First-principles data

Task: estimate the DFT (PBE) result for a neutral I vacancy (3-fold site) in strontium iodide in Pnma, #62 (periodic cell with 24 atoms).
Answer: calculated widest gap near the Fermi level 2.798 eV and calculated gap between filled and empty levels 0.307 eV

Q: What does DFT (PBEsol) give for the (11-20) facet of magnesium cadmium sulfide (MgCdS2) in P3m1, #156 (12.2 Å thick film)?
A: The electron affinity is 4.00 eV.

Task: estimate the DFT (PBE) result for the scandium aluminate (11-20) surface in R3c, #161 (10.2 Å thick film).
Answer: ionization potential 6.68 eV

Task: estimate the DFT (PBEsol) result for a neutral Ba vacancy (site 1 of 2) in barium strontium titanium oxide (Ba2SrTi3O9) in Amm2, #38 (periodic cell with 30 atoms) (remark: doubtful: the moment doesn't fit the electron count, so bands are partly filled on this k-mesh).
Answer: calculated widest gap near the Fermi level 1.987 eV and calculated gap between filled and empty levels 0.000 eV

Task: estimate the PET-OMAD-S (machine-learned potential) result for the (001) facet of platinum palladium telluride (PtPdTe4) in P2_1/c, #14 (10.0 Å thick film).
Answer: surface energy 0.34 J/m2

Q: What does DFT (PBEsol) give for Ga substituting for Si in hexagonal diamond Si in P63/mmc (6.25% Ga) (remark: doubtful)?
A: The mean distance from the doped site to its 4 nearest neighbours is 2.405 Å and the change in volume per atom is 0.956 %.

Q: What does DFT (PBEsol) give for a neutral Mg interstitial in cubic double perovskite barium magnesium tungstate (periodic cell with 30 atoms) (remark: doubtful)?
A: The net spin moment of the cell is 0.459 μB and the largest spin moment on one atom is 0.176 μB.

Task: estimate the SCAN result for a Nb-on-Ta substitution (6-fold site) in tantalum vanadium nitride (Ta2VN3) in P-6, #174 (25% Nb-doped, under -2.25% (0001) epitaxial strain) (remark: doubtful).
Answer: density of states within about 0.4 eV of the Fermi level 0.183 states/eV per atom

Task: estimate the DFT (PBE) result for Ag substituting for Pd (4-fold site) in Pd2Si in P31m (1 in 18) (remark: doubtful: it includes the strain energy of another functional's geometry).
Answer: substitution energy 1.54 eV

Q: What does MACE-MPA-0+D3(BJ) (machine-learned potential) give for anti-Ruddlesden–Popper Ca4Bi2O?
A: The formation energy is -1.63 eV/atom.

Q: What does DFT (PBE) give for sodium silver iodide (Na3AgI4) in P-43m, #215?
A: The hole mass (harmonic mean over directions) is 1.272 m_e, the shear modulus (Hill average) is 2.73 GPa, the Young's modulus (Hill average) is 7.66 GPa, the highest zone-centre vibration of the computed cell is 159.0 cm⁻¹ and the energy of mixing from AgI and NaI in the F-43m structure is 5.484 meV/atom.

Task: estimate the SevenNet-l3i5 (machine-learned potential) result for pseudobrookite-type magnesium dititanate.
Answer: volume 11.7 Å³/atom
In experiments on MgTi2O5 (Cmcm), the volume is 11.37 Å³/atom (diffraction).

Task: estimate the DFT (LDA) result for the (010) surface of Pb5SSe2Te2 in R3m (8.8 Å film).
Answer: electron affinity 4.06 eV

Task: estimate the DFT (PBEsol) result for a neutral O vacancy (site 1 of 2) in Mg2GeSiO6 in R3, #146 (40 atoms per supercell, pure elements as reference).
Answer: formation energy 5.97 eV

Q: What does DFT (LDA) give for InGaAsBi in Pmm2?
A: The density of states within about 0.4 eV of the Fermi level is 0.152 states/eV per atom.

Q: What does DFT (r2SCAN) give for a neutral N vacancy in zirconium nitride in P6_3/mmc, #194 (periodic cell with 36 atoms)?
A: The density of states within about 0.4 eV of the Fermi level is 0.274 states/eV per atom.